Calculated properties

| compound | symmetry | case | functional | remark | result | expt. |
|---|---|---|---|---|---|---|
| zircon-type terbium(III) phosphate | - | - | B3LYP | - | electronic permittivity 3.00 | - |
| orthorhombic gadolinium monosilicide | Pnma | - | PBE | - | volume 22.3 Å³/atom | volume = 22.12 Å³/atom (diffraction) |
| Ti3GeC2 MAX phase | - | - | r2SCAN | - | formation energy -0.95 eV/atom | - |
| Heusler Ni2HfGa | - | - | PBE | - | lattice constant a 6.087 Å | a = 6.045 Å (diffraction) |
| monoclinic chromic chloride | C2/m | - | r²SCAN0 | - | volume 23.6 Å³/atom | CrCl3 (P3212): volume = 22.60 Å³/atom (diffraction) |
| hexagonal Hf5Sn3 | P63/mcm | - | r²SCAN+D3 | - | formation energy -0.47 eV/atom | - |
| germanium-I | - | - | AM05 | without LO-TO splitting | highest zone-center phonon 286 cm-1 | highest zone-centre phonon = 300.7 cm⁻¹ (diamond, single crystal, 298 K, Raman scattering) |
| orthorhombic rubidium tetrachlorocuprate(II) | Cmce | - | revTPSS | - | bulk modulus 14 GPa | - |
| Mo2N | I41/amd | - | r²SCAN+D4 | - | magnetic moment 0.00 μB/atom | - |
| orthorhombic praseodymium scandium oxide | - | - | optB86b-vdW | 4f levels left out | calculated least direct gap 4.33 eV | band gap = 4.74 eV |
| Mn3Si | Fm-3m | on the r2SCAN structure | RPA | from α-Mn | formation energy -0.29 eV/atom | formation enthalpy = -137 kJ/mol (298 K) |
| CdI2-type magnesium diiodide | - | - | optB88-vdW | - | lattice constant a 4.180 Å; lattice constant c 6.871 Å | a = 4.14 Å (CdI2 type) |
| Ba2ZrS4 | I4/mmm | on the r2SCAN+rVV10 structure | CAM-B3LYP | - | calculated least direct gap 4.17 eV | - |
| B1 ytterbium monoarsenide | - | - | r²SCAN0 | in its own antiferromagnetic order | magnetic moment 0.00 μB/atom | - |
| phenakite-type dilithium tetrafluoroberyllate | - | - | SCAN | - | volume 10.6 Å³/atom | volume = 10.82 Å³/atom (diffraction) |
| zinc-blende CdTe | F-43m | - | r²SCAN+D4 | - | elastic constant C33 52.6 GPa; elastic constant C44 19.8 GPa; elastic constant C66 19.8 GPa | C44 = 20.61 GPa (zinc blende, 77 K) |